{"formula": "CaReN2", "sg": "P4/mmm", "xc": "DFT (r2SCAN)", "CIE L*": 78, "CIELAB red-green coordinate a*": -5, "b* value": -2, "C*": 5}
{"formula": "Rb2TlHgCl5", "sg": "No. 63", "xc": "r²SCAN+rVV10", "energy above the hull (EAH) [meV/atom]": 38, "cohesive energy [eV atom⁻¹]": 2.82, "volumetric mass density [g/cm3]": 4.68, "formation energy with SOC [eV atom⁻¹]": -1.541}
{"formula": "La2H4S", "sg": "No. 166", "xc": "r²SCAN shifted to the HSE06 gap", "RI (long-wavelength limit)": 2.43, "high-frequency dielectric constant ε∞": 5.91, "real part of the complex refractive index at 589 nm": 2.57, "long-wavelength Δn": 0.075, "birefringence value (Δn) at λ = 589 nm": 0.083, "νd": 13}
{"formula": "Ag4Cu6F19", "sg": "I23", "xc": "DFT (r2SCAN)", "dNN(Cu–F) [angstrom]": 1.88, "dNN(Ag–F) [angstrom]": 2.32}
{"formula": "VRh4CuGa2", "sg": "No. 123", "xc": "DFT (r2SCAN)", "principal EFG component Vzz at the V site [×10²¹ V/m²]": -6.75, "quadrupole asymmetry parameter for vanadium": 0.00, "size of the V NMR quadrupolar coupling CQ [MHz]": 8.49, "highest V NQR frequency [MHz]": 1.82, "principal EFG component Vzz at the Rh site [×10²¹ V/m²]": 4.72, "quadrupole asymmetry parameter for rhodium": 0.73}
{"formula": "Ba6IrP2Br3", "sg": "No. 12", "xc": "r²SCAN+rVV10", "heat of formation [eV atom⁻¹]": -1.61}
{"formula": "CdNpO4", "sg": "No. 65", "xc": "DFT (r2SCAN)", "heat of formation [eV atom⁻¹]": -2.48}
{"formula": "NbFe5", "sg": "F-43m", "xc": "DFT (r2SCAN)", "absorption cross section per unit volume of a small sphere in water from 400 to 700 nm [μm²/μm³]": 12, "absorption cross section per unit volume of a small sphere in water from 700 to 1350 nm [μm²/μm³]": 3.4}
{"formula": "YRh4Si2", "sg": "No. 62", "xc": "DFT (r2SCAN)", "elastic constant C11 [GPa]": 298, "elastic constant C12 [GPa]": 155, "elastic constant C13 [GPa]": 146, "elastic constant C22 [GPa]": 298, "elastic constant C23 [GPa]": 159, "elastic constant C33 [GPa]": 252}
{"formula": "TiCoPtIn", "sg": "No. 216", "xc": "DFT (r2SCAN)", "net spin moment [μB/atom]": 0.49}
{"formula": "Ni(UO2)2(PO4)2·12H2O", "sg": "No. 2", "xc": "r²SCAN+U+rVV10", "atomic volume [Å^3/atom]": 9.7, "lab value": "volume 10.12 Å³/atom (diffraction)"}
{"formula": "CdI2-type cobalt dibromide", "xc": "r²SCAN+U+rVV10", "maximum sphere-projected spin moment [μB]": 2.66, "lab value": "ordered moment 2.8 μB (hexagonal, for Co, neutron diffraction)"}
{"formula": "RhSi2", "sg": "Cmce", "xc": "DFT (r2SCAN)", "principal EFG component Vzz at the Rh site [×10²¹ V/m²]": -2.14, "quadrupole asymmetry parameter for rhodium": 0.26}
{"formula": "Sr3ZnPtO6", "sg": "No. 167", "xc": "DFT (r2SCAN)", "energy above the hull (EAH) [meV/atom]": 0.0, "cohesive energy [eV atom⁻¹]": 4.94, "volumetric mass density [g/cm3]": 6.87, "formation energy with SOC [eV atom⁻¹]": -2.253}
{"formula": "HfNbV", "sg": "No. 74", "xc": "DFT (r2SCAN)", "dNN(Nb–V) [angstrom]": 2.66, "dNN(Hf–V) [angstrom]": 3.02}
{"formula": "C15H11IO2S", "sg": "No. 2", "xc": "r²SCAN+rVV10", "3p-projected electron count per S site in the occupied bands": 2.8, "occupied S 3p band center relative to the valence band maximum [eV]": -5.23, "5p-projected electron count per I site in the occupied bands": 4.9, "occupied I 5p band center relative to the valence band maximum [eV]": -1.59}